DFT results

formula	space group	system	method	remark	result	expt.
Cs<sub>2</sub>Rb<sub>2</sub>PdTe<sub>2</sub>Cl<sub>2</sub>	Cmcm	-	r2SCAN+rVV10	-	ρ<sub>calc</sub> 4.70 g/cc; energy above the lowest-energy combination of other phases 4 meV atom⁻¹; crystal binding energy relative to isolated atoms 3.26 eV atom⁻¹	-
(C<sub>16</sub>H<sub>17</sub>ONTe)(C<sub>16</sub>H<sub>17</sub>O<sub>2</sub>N)	P1	-	r2SCAN+D4	-	magnetic moment per atom 0.00 Bohr magnetons per atom	-
Tm<sub>6</sub>Ni<sub>16</sub>Zn<sub>7</sub>	Fm-3m	-	r2SCAN	4f moments left out	magnetic moment per atom 0.00 Bohr magnetons per atom	-
Ho<sub>3</sub>Sb<sub>5</sub>O<sub>12</sub>	I-43m	-	r2SCAN	-	shear modulus μ 48 GPa; Young's modulus 119 GPa	-
HfNiPd<sub>2</sub>	P6<sub>3</sub>/mmc	-	r2SCAN	-	ρ<sub>calc</sub> 12.63 g/cc; energy above the lowest-energy combination of other phases 47 meV atom⁻¹; crystal binding energy relative to isolated atoms 5.51 eV atom⁻¹; N(E<sub>F</sub>) 0.27 per eV per atom	-
Ta<sub>5</sub>Mo<sub>3</sub>AsSe<sub>15</sub>	Cm	-	r2SCAN+rVV10	-	ΔH<sub>f</sub> -0.81 eV atom⁻¹	-
La<sub>2</sub>Pt	Pnma	(011) slab	r2SCAN	-	workfunction 2.58 eV	-
Sr<sub>3</sub>B<sub>2</sub>N<sub>4</sub>	P2<sub>1</sub>2<sub>1</sub>2<sub>1</sub>	-	r2SCAN	-	ρ<sub>calc</sub> 3.86 g/cc; energy above the lowest-energy combination of other phases -119 meV atom⁻¹; crystal binding energy relative to isolated atoms 5.39 eV atom⁻¹	Sr3B2N4 (α, cubic, Im-3m): density 3.8 g/cm³ (calculated from X-ray cell)
Li19Ga8C48	P3m1	-	r2SCAN+rVV10	-	magnetic moment per atom 0.00 Bohr magnetons per atom	-
chalcostibite CuSbS<sub>2</sub>	-	-	r2SCAN+D4	-	K<sub>0</sub> 54 GPa	bulk modulus 49 GPa (single crystal, synchrotron single-crystal XRD in neon)
HfCu<sub>4</sub>Ag	F-43m	(100) slab	r2SCAN	-	workfunction 4.50 eV	-
W<sub>3</sub>Ni<sub>3</sub>C	Fd-3m	-	r2SCAN	-	magnetic moment per atom 0.00 Bohr magnetons per atom	-